DFT results

According to PBE+D3, a two-dimensional structure of monoclinic Sb4Ga2Se6Te3 (Cm) (number of layers: 2) (remark: doubtful) has an electron affinity of 4.1 eV.
At the PBEsol level, a monoclinic Al4As3Sb(010) slab (Cm) (slab thickness = 6.2 Å) shows an electron affinity of 5.1 eV.
According to PBE0@PBE, a two-dimensional structure of SnPtSe2S2 has an electron affinity of 4.2 eV.
At the rev-vdW-DF2 level, a two-dimensional structure of monoclinic In3GaSe3S (Cm) (1-layer) shows an electron affinity of 4.8 eV.
At the LDA level, a sheet of BiI3 shows an electron affinity of 3.9 eV.
According to PBEsol, a sheet of HfSn2S6 has an electron affinity of 5.8 eV.
At the HSE06@PBE level, the (11-20) surface of GaAl2P3 (P3m1) (7.8 Å film) shows an electron affinity of 4.0 eV.
At the PBE+D3(BJ) level, a two-dimensional structure of monoclinic WMoS2Se2 (Pm) (number of layers: 2) (remark: doubtful) shows an electron affinity of 3.5 eV.
At the LDA level, a two-dimensional structure of monoclinic GePtS2Se2 (P2/m) (number of layers: 2) shows an electron affinity of 5.1 eV.
At the PBE level, a wurtzite gallium mononitride(10-10) slab (slab thickness = 5.6 Å) shows an electron affinity of 3.9 eV. In the lab, it shows an electron affinity of 4.06 eV ((10-10) face, scanning tunnelling spectroscopy in vacuum).
According to r2SCAN, a two-dimensional structure of 3R-molybdenum(IV) sulfide (R3m) (number of layers: 2) (remark: doubtful) has an electron affinity of 4.2 eV. In the lab, MoS2 (P63/mmc) shows an electron affinity of 4 eV.
At the LDA level, a two-dimensional structure of ZrTiP2Cl2 (remark: doubtful) shows an electron affinity of 4.9 eV.
At the HSE03 level, the (11-20) surface of w-BN (P63mc) (3.8 Å film) shows an electron affinity of 3.7 eV. In experiments on BN (cubic, F-43m), the electron affinity is -0.3 eV.
At the SCAN level, a (001)-oriented film of lead monoselenide (around 9 angstroms thick, outermost lead swapped out for germanium) shows an electron affinity of 4.6 eV.
According to PBE+D3, a wurtzite magnesium telluride(10-10) slab (slab thickness = 7.9 Å) has an electron affinity of 3.3 eV.
According to PBEsol, a two-dimensional structure of Zn6P3ICl2 (remark: doubtful) has an electron affinity of 3.5 eV.